Formula & Space group & Case & Functional & Remark & Result & observed \\
\hline
tetragonal TiTaRuCo & P4mm & - & rSCAN & - & density of states within about 0.2 eV of the Fermi energy 0.483 states/eV per atom; mean carrier speed at the Fermi energy 3.559 10⁵ m/s; spin polarization near the Fermi level 45.12 %; maximum site-projected spin moment 1.593 Bohr magnetons & - \\
HfTiO4 & P-4m2 & on the lattice of HfZrO4 & DFT (PBE) & doubtful & electron band mass 1.14 m₀ & - \\
tetragonal Mg4CBr4 & I4/mmm & at 1.5 GPa & GLLB-SC & - & electron band mass 0.21 m₀ & - \\
monoclinic Li4AgF5 & C2/m & +0.75% biaxial strain in the (001) plane & DFT (PBEsol) & - & cell volume per atom 9.8 Å³ per atom & - \\
Sn6C5Ge & P3m1 & - & rev-vdW-DF2 & - & cell volume per atom 18.0 Å³ per atom & - \\
trigonal Si4C3Ge & P3m1 & - & LAK & doubtful: it includes the strain energy of another functional's geometry & formation enthalpy 0.12 eV/atom & - \\
CaC2-type barium peroxide & - & +1.8% shear strain between [001] and [100] & DFT (PBE) & - & harmonic mean of the directional hole effective masses 2.912 m₀; energy difference ΔE with respect to the unstrained lattice 0.462 meV/atom; shear component of the stress tensor 0.521 GPa & - \\
orthorhombic Co3PdB2 & Fmm2 & - & DFT (r2SCAN) & doubtful: it includes the strain energy of another functional's geometry & formation enthalpy -0.04 eV/atom & - \\
L21 NbRu2Al & - & - & AM05+SOC & - & density of states within about 0.2 eV of the Fermi energy 0.082 states/eV per atom & - \\
orthorhombic Ti3VO8 & Immm & +1% uniaxial strain along [010] & CHGNet 0.3.0 (machine-learned potential) & - & energy difference ΔE with respect to the unstrained lattice 0.912 meV/atom; uniaxial tensile stress (negative in compression) 2.703 GPa & - \\
trigonal SnPt2S3Se3 & P3m1 & +1.5% uniaxial strain along [11-20], other dimensions held & PBE0@PBE & - & computed bandgap energy 1.48 eV & - \\
monoclinic Sr2Ga3Al5 & P2 & - & TPSS & - & density of states within about 0.2 eV of the Fermi energy 0.237 states/eV per atom & - \\
monoclinic PdTaNbS6 & Cm & +2.25% uniaxial strain along [010] & vdW-DF2 & - & density of states within about 0.2 eV of the Fermi energy 0.114 states/eV per atom & - \\
tetragonal BaCaRu2O6 & I-42m & - & MACE-MPA-0 (machine-learned potential) & - & formation enthalpy -1.87 eV/atom & - \\
TiGe2O6 & C222 & - & MACE-MPA-0 (machine-learned potential) & without LO-TO splitting & highest Γ-point phonon frequency 914 cm-1 & - \\
tetragonal HfZrSi2O8 & I-4 & - & DFT (PBEsol) & - & unit-cell parameter a 4.728 Å; lattice parameter c 10.44 Å; density 6.463 g/cm3; average nearest-neighbour interatomic distance 1.738 Å; distance from silicon to the closest atom in its first coordination shell 1.658 Å; distance from Si to its farthest first-shell neighbor 1.659 Å & - \\
trigonal MgPbZnS3 & P3m1 & - & PW91 & - & harmonic mean of the directional hole effective masses 0.401 m₀ & - \\
monoclinic InBAlN3 & P2_1 & - & revTPSS & - & computed direct band gap 2.516 eV & - \\
rhombohedral H2SnMoO6 & R-3 & - & PET-OMAD-S (machine-learned potential) & - & lowest zone-center optical phonon frequency (negative if imaginary) -1391 cm-1 & - \\
trigonal MgZnSe2 & P3m1 & - & MACE-MPA-0 (machine-learned potential) & - & shear modulus (VRH average) 20.58 GPa; VRH Young's modulus 54.40 GPa; C11 80.19 GPa; C12 39.83 GPa; C13 31.14 GPa; C33 92.96 GPa & - \\
hexagonal CrTi6C4Al & P-6m2 & - & DFT (PBE) & - & cell volume per atom 12.5 Å³ per atom & - \\
tetragonal Ca2HfZrO6 & P4/mmm & - & DFT (PBE) & doubtful & harmonic mean of the directional hole effective masses 1.280 m₀ & - \\
rhombohedral AuAg4 & R-3m & - & EAM (force field) & - & compression modulus 110 GPa & - \\
Hg5S4Se & Cm & - & PET-OMat-S (machine-learned potential) & - & compression modulus 47 GPa & - \\
hexagonal tantalum diboride & - & - & DFT (PBEsol) & - & cell volume per atom 9.0 Å³ per atom & volume = 8.98 Å³/atom (diffraction) \\
triclinic La5Re3NiO16 & P-1 & - & PBE+U & - & unit-cell parameter a 5.675 Å; unit-cell edge length b 5.676 Å; lattice parameter c 10.24 Å & c = 10.159 Å (295 K, powder X-ray Rietveld, on the paper's own axes) \\
tetragonal CdHgS2 & P-4m2 & +2% uniaxial strain along [110] & PBE0@PBE & - & computed bandgap energy 1.83 eV & - \\
Ge2BiGa3S8 & C222 & - & PET-OMat-S (machine-learned potential) & - & lowest zone-center optical phonon frequency (negative if imaginary) -140.2 cm-1 & - \\
Mo2SSe3 & - & 2D form, +2% uniaxial strain in its plane, at right angles to a shortest lattice vector & PBE+rVV10L & - & computed direct band gap 1.461 eV & - \\
NiBr2 & R-3m & +2.4% biaxial strain in the (0001) plane & DFT (PBE) & - & computed bandgap energy 0.71 eV & unstrained NiBr2 (R-3m): band gap = 3.5 eV (single crystal, 100 K, photoconductivity) \\
tetragonal InGaAl2P4 & P-4m2 & - & HSEsol & - & computed direct band gap 2.347 eV & - \\
cubic Pb2FeNbO6 & Fm-3m & at 5 GPa & DFT (PBEsol) & - & unit-cell parameter a 7.869 Å; density 8.984 g/cm3; average nearest-neighbour interatomic distance 2.128 Å; mean distance between the niobium site and the 6 closest atoms 1.963 Å & PbNb0.5Fe0.5O3 (alloy, rhombohedral perovskite, R3m) at ambient pressure: density = 8.47 g/cm³ (ceramic, 298 K, X-ray density, X-ray diffraction) \\